DFT-LDA run on orthorhombic Cs2CdGe3S8 (space group P212121) finished: cell length a = 7.284 angstrom, b = 11.825 angstrom, lattice parameter c = 16.821 angstrom [observed: a = 7.419, b = 12.51, c = 17.084 Å (293 K, diffraction, on the paper's own axes)]
MS2 run on monoclinic B4C (boron carbide) (space group Cm) finished: cell length a = 8.746 angstrom, b = 5.578 angstrom, lattice parameter c = 5.034 angstrom, beta = 118.91 deg
r2SCANh run on calcite-type zinc carbonate finished: computed Eg (direct) = 6.46 eV
r2SCANh run on chalcopyrite silver aluminum disulfide (space group I-42d) finished: computed Eg = 3.18 eV [observed: band gap 3.13 eV (chalcopyrite)]
PBE+D3 run on CsCl-type HfRh finished: site-resolved spin magnetic moment of Rh = 0.00 μB
r2SCAN meta-GGA run on orthorhombic BaFe2Se3 (space group Pnma) finished: volume per atom = 25.4 Å^3/atom [observed: volume 25.21 Å³/atom (300 K, diffraction)]
PBEsol, Reuss's bound at 300 K, on the crystal relaxed again in that run on rutile stannic oxide finished: incompressibility = 180 GPa [observed: bulk modulus 203 GPa (polycrystal, ultrasonic)]
PBE+D3 run on alpha-cesium chloride finished: cell length a = 4.132 angstrom [observed: a = 4.12 Å (CsCl type, from d-spacing of (100), powder X-ray diffraction)]
DFT (PBE) run on half-Heusler titanium nickel tin finished: vL = 5.51 km/s, transverse sound velocity vt = 3.09 km/s, θ_Debye = 394 K [observed: Debye temperature 417 K (calorimetric, low-temperature specific heat)]
AM05 run on KBH4 (space group P42/nmc) finished: enthalpy of formation = -0.35 eV per atom [observed: KBH4 (Fm-3m): formation enthalpy -54.7 kcal/mol (298 K, solution calorimetry)]
r2SCAN meta-GGA run on zircon-type lutetium orthophosphate (space group I41/amd) finished: cell length a = 6.796 angstrom, lattice parameter c = 5.955 angstrom [observed: a = 6.783, c = 5.947 Å (diffraction)]
r2SCANh run on Heusler Ni2VGa finished: site-resolved spin magnetic moment of Ni = 0.06 μB, site-resolved spin magnetic moment of V = 0.84 μB